SCAN run on Cu3Au-type MnPt3, biaxial ε_∥ = +2%, (111) plane finished: density of states within about 0.2 eV of the Fermi level = 0.648 states/eV per atom, mean Fermi velocity = 4.847 10⁵ m/s, spin polarisation near the Fermi level = 28.21 %, largest spin moment on one atom = 4.045 μB, energy relative to the unstrained cell = 14.90 meV/atom, mean in-plane stress, positive in tension = 8.030 GPa; vs experiment: unstrained MnPt3 (Pm-3m): ordered moment = 3.6 μB (for Mn, 77 K, neutron diffraction with magnetization)
DFT-PBEsol run on AgSiF6 (space group P-1, triclinic) finished: density of states within about 0.2 eV of the Fermi level = 0.671 states/eV per atom
DFT (LDA) run on MgSn8 (space group I4/mmm), on the lattice of MgIn8 (remark: doubtful) finished: density of states within about 0.2 eV of the Fermi level = 0.517 states/eV per atom
mBEEF run on LiIrBi2O6 (space group R3), -2.4% biaxial strain in the (11-20) plane finished: density of states within about 0.2 eV of the Fermi level = 0.427 states/eV per atom
DFT-PBEsol run on SrMgAg2Si2 (space group P-3m1, trigonal) finished: density of states within about 0.2 eV of the Fermi level = 0.391 states/eV per atom, shear modulus (Hill average) = 36.93 GPa, Young's modulus (Hill average) = 93.98 GPa, elastic constant C11 = 152.8 GPa, elastic constant C12 = 56.59 GPa, elastic constant C13 = 34.82 GPa
rSCAN run on full-Heusler FeCo2Ga, under uniaxial strain of -1.5% in the [111] direction finished: density of states within about 0.2 eV of the Fermi level = 0.371 states/eV per atom, mean Fermi velocity = 5.117 10⁵ m/s, spin polarisation near the Fermi level = -0.62 %, largest spin moment on one atom = 2.915 μB
DFT-r2SCAN run on RbBi2 (space group Fd-3m) (remark: doubtful) finished: density of states within about 0.2 eV of the Fermi level = 0.673 states/eV per atom
DFT-PBEsol run on MgVRu2 (space group P4/mmm, tetragonal) finished: density of states within about 0.2 eV of the Fermi level = 0.676 states/eV per atom, mean Fermi velocity = 3.800 10⁵ m/s, shear modulus (Hill average) = 84.24 GPa, Young's modulus (Hill average) = 218.5 GPa, elastic constant C11 = 337.6 GPa, elastic constant C12 = 139.5 GPa
DFT (LDA) run on V2NbMoSi4 (space group Pmm2, orthorhombic) finished: density of states within about 0.2 eV of the Fermi level = 0.613 states/eV per atom
DFT (LDA) run on Ag2RhCu (space group P4mm, tetragonal), constrained to the Ir2RhCu lattice finished: density of states within about 0.2 eV of the Fermi level = 0.925 states/eV per atom, mean Fermi velocity = 3.256 10⁵ m/s
DFT-r2SCAN run on Sc5Co4Ni (space group P4/mmm, tetragonal), under uniaxial strain of +1.6% in the [100] direction finished: density of states within about 0.2 eV of the Fermi level = 0.389 states/eV per atom, spin polarisation near the Fermi level = 26.72 %, largest spin moment on one atom = 1.154 μB, energy relative to the unstrained cell = 2.113 meV/atom, uniaxial stress, positive in tension = 2.734 GPa
AM05 run on Ta8Ga (space group I4/mmm) finished: density of states within about 0.2 eV of the Fermi level = 0.968 states/eV per atom
HSEsol run on HfZrVN3 (space group P3m1, trigonal), constrained to the HfZrTiN3 lattice finished: density of states within about 0.2 eV of the Fermi level = 0.406 states/eV per atom
HISS run on MgHf2Rh (space group P4mm, tetragonal), at a pressure of 6 GPa finished: density of states within about 0.2 eV of the Fermi level = 0.372 states/eV per atom, mean Fermi velocity = 4.481 10⁵ m/s
DFT-r2SCAN run on Co4Al3Ge (space group P4/mmm) finished: density of states within about 0.2 eV of the Fermi level = 0.338 states/eV per atom, spin polarisation near the Fermi level = 55.66 %, largest spin moment on one atom = 0.792 μB
DFT-HSE06 run on TaW5Ti2 (space group I4/mmm, tetragonal) finished: density of states within about 0.2 eV of the Fermi level = 0.923 states/eV per atom
DFT-r2SCAN run on Co3CuAl2 (space group P4mm, tetragonal), biaxial ε_∥ = -1.5%, (001) plane finished: density of states within about 0.2 eV of the Fermi level = 0.542 states/eV per atom, spin polarisation near the Fermi level = -34.76 %, largest spin moment on one atom = 1.749 μB, energy relative to the unstrained cell = -1.575 meV/atom, mean in-plane stress, positive in tension = -2.352 GPa
DFT-HSE06 run on ScInBiO2 (space group I4mm, tetragonal), biaxial ε_∥ = -1.2%, (001) plane finished: density of states within about 0.2 eV of the Fermi level = 0.159 states/eV per atom, energy relative to the unstrained cell = 3.516 meV/atom, mean in-plane stress, positive in tension = -2.636 GPa
DFT-PBEsol run on LuScAsTe (space group R3m, rhombohedral) finished: density of states within about 0.2 eV of the Fermi level = 0.481 states/eV per atom, mean Fermi velocity = 3.952 10⁵ m/s, shear modulus (Hill average) = 50.72 GPa, Young's modulus (Hill average) = 125.4 GPa, elastic constant C11 = 134.3 GPa, elastic constant C12 = 46.21 GPa
DFT-r2SCAN run on ZrAg2Ga (space group I4/mmm, tetragonal) finished: density of states within about 0.2 eV of the Fermi level = 0.498 states/eV per atom, mean Fermi velocity = 4.721 10⁵ m/s, Drude plasma energy (mean over directions) = 4.240 eV, Drude plasma energy (in the basal plane) = 4.042 eV, Drude plasma energy (along c) = 4.610 eV, resistivity times mean free path, ρλ (mean over directions) = 14.02 10⁻¹⁶ Ω m²
DFT-HSE06 run on Sc2LaSi6 (space group P6/mmm, hexagonal) (remark: doubtful) finished: density of states within about 0.2 eV of the Fermi level = 0.383 states/eV per atom
DFT-PBEsol run on ordered Ba0.5Sr0.5NiRuGe2 (space group C222, orthorhombic) finished: density of states within about 0.2 eV of the Fermi level = 0.402 states/eV per atom, shear modulus (Hill average) = 46.67 GPa, Young's modulus (Hill average) = 116.0 GPa, Poisson's ratio (Hill average) = 0.243, longitudinal speed of sound in a polycrystal = 4.335 km/s, transverse speed of sound in a polycrystal = 2.526 km/s
rVV10 run on SnTe2 (space group P63/mmc, hexagonal), constrained to the TiTe2 lattice finished: density of states within about 0.2 eV of the Fermi level = 0.732 states/eV per atom
optB88-vdW run on ordered CdS0.75Se0.25 (space group I4/mmm, tetragonal) finished: density of states within about 0.2 eV of the Fermi level = 0.202 states/eV per atom
TM run on ZrMoN (space group P4/nmm, tetragonal) finished: density of states within about 0.2 eV of the Fermi level = 0.426 states/eV per atom
optPBE-vdW run on InSn (space group P4/mmm, tetragonal), under uniaxial strain of -1% in the [100] direction finished: density of states within about 0.2 eV of the Fermi level = 0.536 states/eV per atom, mean Fermi velocity = 10.52 10⁵ m/s
LDA (VWN) run on Sc2S (space group I4/mmm, tetragonal) finished: density of states within about 0.2 eV of the Fermi level = 0.816 states/eV per atom
TM run on Ti3Mg5 (space group Pmmm, orthorhombic) finished: density of states within about 0.2 eV of the Fermi level = 0.767 states/eV per atom, spin polarisation near the Fermi level = 16.52 %, largest spin moment on one atom = 0.745 μB
v2-sregTM run on ZrV3C4 (space group Pmm2, orthorhombic), constrained to the TiV3C4 lattice finished: density of states within about 0.2 eV of the Fermi level = 0.469 states/eV per atom
DFT-r2SCAN run on ordered ScTe0.5S0.5 (space group R3m, rhombohedral), biaxial ε_∥ = -1%, (11-20) plane (remark: doubtful: the average over energy may be far from the value at the Fermi level itself, and can even change the other way) finished: density of states within about 0.2 eV of the Fermi level = 0.206 states/eV per atom
DFT-HSE06 run on LuCoSi (space group P4/nmm, tetragonal) finished: density of states within about 0.2 eV of the Fermi level = 0.287 states/eV per atom, shear modulus (Hill average) = 82.27 GPa, Young's modulus (Hill average) = 199.0 GPa, elastic constant C11 = 239.9 GPa, elastic constant C12 = 64.36 GPa, elastic constant C13 = 75.17 GPa
DFT-r2SCAN run on TaAl5 (space group Amm2, orthorhombic) finished: density of states within about 0.2 eV of the Fermi level = 0.337 states/eV per atom, Drude plasma energy (mean over directions) = 5.546 eV, resistivity times mean free path, ρλ (mean over directions) = 13.40 10⁻¹⁶ Ω m²